First-principles data

1. tetragonal Tl₆SeI₄ [P4/mnc]: r2SCAN+D3 a-axis length 9.186 angstrom, length of lattice vector c 9.747 angstrom; vs experiment: a = 9.18, c = 9.68 Å
2. orthorhombic NaOsO₃ [Pnma]: PBE0 Os spin moment 1.25 μ_B; vs experiment: ordered moment = 1 μB (for Os, by neutrons and x-rays)
3. InP: r2SCAN TO phonon frequency at Γ 296 cm^-1; vs experiment: zone-centre TO phonon = 303.7 cm⁻¹ (zincblende, Raman)
4. monoclinic WAl₄ [Cm]: r2SCAN+rVV10 a-axis length 5.234 angstrom, b lattice parameter 17.660 angstrom, length of lattice vector c 5.192 angstrom, interaxial angle β 99.73 °
5. celestine (SrSO₄) [Pnma]: revPBE volume 14.0 A^3/atom; vs experiment: volume = 12.79 Å³/atom (diffraction)
6. tetragonal RbH₂PO₄: r2SCAN+rVV10 volume 12.7 A^3/atom; vs experiment: RbH2PO4 (Fdd2): volume = 13.04 Å³/atom (diffraction)
7. NASICON-type RbTi₂(PO₄)₃: r2SCANh C33 250 GPa, C44 89.2 GPa, C66 54.5 GPa
8. thortveitite-type Mn₂P₂O₇ [C2/m]: PBE+D3 (remark: D3 may have made this false) ε∞ 3.47
9. 2H-MoSe2 [P63/mmc], on the r2SCAN+rVV10 structure: G0W0@r2SCAN, plus r2SCAN's shift by spin-orbit coupling calculated minimum direct energy gap 1.71 eV; vs experiment: smallest direct gap = 1.55 eV (single crystal, 300 K, A exciton transition energy, exciton binding not added, piezoreflectance)
10. cotunnite-type PbBr2 [Pnma], on the r2SCAN+rVV10 structure: r2SCAN0 calculated E_gap 5.03 eV; vs experiment: band gap = 4.1 eV (8 K, two-photon excitation spectroscopy)
11. paratellurite (TeO₂), on the r2SCAN structure: DD-r2SCANH with spin-orbit coupling calculated E_gap 4.70 eV; vs experiment: optical gap = 3.75 eV (α)
12. CsGeB3O7 [Pna21]: r2SCAN volume 13.8 A^3/atom; vs experiment: volume = 13.69 Å³/atom (293 K, diffraction)
13. zircon GdVO₄: r2SCAN+D3 (remark: in its own antiferromagnetic order) net magnetic moment μ 0.00 μB per atom
14. monoclinic Rb₂Zn₃(SeO₃)₄ [P2₁/c]: PBE E_f -1.22 eV atom⁻¹
15. orthorhombic BaLa₂In₂S₇ [Pbam]: vdW-DF-cx calculated minimum direct energy gap 1.17 eV
16. Ag8SnSe6 [Pmn21]: PBEsol calculated E_gap 0.00 eV; vs experiment: optical gap = 0.83 eV (β', 295 K, absorption edge)
17. α-NbO2 [I41/a]: LAK incompressibility 218 GPa; vs experiment: bulk modulus = 235.8 GPa (tetragonal, 298 K, adiabatic, Hill average from single-crystal constants, ultrasonic pulse)
18. zircon (ZrSiO₄): r2SCAN0 ε∞ 3.52; vs experiment: electronic permittivity = 3.84 (zircon, at optical frequencies, approximate)
19. 2-MnP4 [P-1]: SCAN volume 14.4 A^3/atom; vs experiment: volume = 14.61 Å³/atom (diffraction)
20. orthorhombic BaGd₂ZnO₅ [Pnma]: r2SCAN volume 14.3 A^3/atom; vs experiment: volume = 14.34 Å³/atom (diffraction)
21. bismuthinite (Bi2S3) [Pnma]: rev-vdW-DF2 (remark: without LO-TO splitting) highest phonon wavenumber at q = 0 (without LO–TO splitting) 286 cm^-1
22. chalcopyrite ZnSiAs2 [I-42d]: HSEsol calculated minimum direct energy gap 1.67 eV; vs experiment: smallest direct gap = 2.12 eV (300 K, reflectance spectra)
23. body-centered cubic V: revPBE volume 13.7 A^3/atom; vs experiment: volume = 13.86 Å³/atom (diffraction)
24. α-P₄S₃: r2SCAN E_f -0.17 eV atom⁻¹; vs experiment: formation enthalpy = -155 kJ/mol (298 K, relative to red phosphorus)